## AgCuS (silver copper sulfide) [Pnma, orthorhombic]
GW (G0W0 from r²SCAN) results
computed minimum direct band gap: 1.05 eV
QP weight at the VBM: 0.71
QP renormalization factor Z_CBM: 0.74
computed fundamental gap including spin–orbit effects: 1.06 eV
computed direct gap Eg,dir with spin-orbit coupling included: 1.06 eV
experimental value: AgCuS (room-temperature orthorhombic (beta), Cmc21): band gap = 0.9 eV (optical diffuse reflectance)

## Cs2TaI2Br4 [I4/mmm, tetragonal]
r²SCAN+rVV10 results
mean atoms-in-molecules (AIM) basin volume for Cs: 37.9 Å³
mean atoms-in-molecules (AIM) basin volume for Ta: 14.1 Å³
mean atoms-in-molecules (AIM) basin volume for I: 46.0 Å³
mean atoms-in-molecules (AIM) basin volume for Br: 37.7 Å³

## CsNb4Br11 [Pmma, orthorhombic], oxygen replacing bromine, on the 4j site with fractional coordinates 0.09, 0.5, 0.22
r²SCAN+rVV10 with HSE06 band edges results
ZPL (h⁺ capture at q = -1): 0.75 eV

## Ca2MgN2 [P2_1/c, monoclinic]
r2SCAN results
hole polaron effective mass: 2.8 m₀

## Rb2KAu3As2 [R-3m, rhombohedral]
r²SCAN+rVV10 results
gold electric field gradient (Vzz): -47.4 ×10²¹ V/m²
EFG asymmetry parameter η at the Au site: 0.18
modulus of the gold nuclear quadrupole coupling e²Qq/h: 627 MHz
Au NQR frequency ν_NQR (highest line): 315 MHz

## YPdPtAl [P6_3mc, hexagonal]
r2SCAN results
platinum electric field gradient (Vzz): -1.48 ×10²¹ V/m²
EFG asymmetry parameter η at the Pt site: 0.00

## RbBe2F5 [C2, monoclinic], T/K = 300
r2SCAN results
percent 4-phonon contribution to τ⁻¹ of heat-carrying phonons: 16
percentage of lattice thermal conductivity from wave-like tunnelling: 17

## garnet-type Ca3Rh2Ge3O12, T/K = 600
r2SCAN results
phonon frequency at 50% of cumulative κ_lat (grain size 100 nm): 86 cm^-1
phonon frequency at 90% of cumulative κ_lat (grain size 100 nm): 205 cm^-1